spinel ZnGa2O4 (space group Fd-3m)
functional: r²SCAN0
bulk modulus B: 214 GPa
experimental value: bulk modulus = 233 GPa (spinel)

spinel manganous ferrite
functional: revPBE
spin moment of manganese: 3.26 μB
spin moment of iron: 3.67 μB
experimental value: ordered moment = 4.6 μB (spinel, powder, for Mn, 4.2 K, mean over tetrahedral A site, about 81% Mn, rest Fe, neutron diffraction), ordered moment = 3.78 μB (spinel, for Fe, 300 K, octahedral B-site average, about 90% Fe, rest Mn, neutron diffraction)

calcium metastannate (space group Pnma, orthorhombic)
functional: optB86b-vdW
theoretical bandgap energy: 2.5 eV
experimental value: optical gap = 4.44 eV (perovskite)

ferrous chromite (space group Fd-3m, cubic)
functional: r2SCAN meta-GGA
theoretical Eg^dir: 0.75 eV
experimental value: FeCr2O4 (Fddd): band gap = 2.5 eV (single crystal, 10 K, optical conductivity onset from reflectivity)

chalcopyrite copper gallium ditelluride
functional: optB88-vdW
G_iso: 23.5 GPa
isotropic modulus of elasticity E: 60.6 GPa
ν_iso: 0.291
elastic stiffness constant C11: 68.7 GPa
elastic stiffness constant C12: 39.0 GPa
elastic stiffness constant C13: 38.3 GPa
experimental value: Young's modulus = 60.4 GPa (chalcopyrite, ultrasound)

BaMn2P2 (space group I4/mmm)
functional: B3LYP
elastic stiffness constant C33: 84.9 GPa
elastic stiffness constant C44: 14.4 GPa
elastic stiffness constant C66: 31.1 GPa

B2 ZrRu
functional: HSEsol
net magnetization: 0.0 μB per atom

inverse spinel NiFe2O4 (space group Imma)
functional: revPBE
V/N: 11 A^3/atom

layered perovskite lanthanum dititanate (space group P2_1, monoclinic)
functional: PBE+D3
total (electronic + ionic) dielectric constant: 60
experimental value: static permittivity = 46 (perovskite layer, ceramic, 298 K, textured, free (unclamped))

molybdenum boron carbide (space group Cmcm, orthorhombic)
functional: MS2
G_iso: 195 GPa
isotropic modulus of elasticity E: 490 GPa
ν_iso: 0.258
elastic stiffness constant C11: 557 GPa
elastic stiffness constant C12: 218 GPa
elastic stiffness constant C13: 230 GPa
experimental value: Young's modulus = 460 GPa (orthorhombic)

spinel CdCr2Se4 (space group Fd-3m)
functional: PBE+U
ΔHf: -0.6 eV/atom

barium zinc diphosphate (space group P-1, triclinic)
functional: PBE+D3
V/N: 13 A^3/atom
experimental value: volume = 13.01 Å³/atom (diffraction)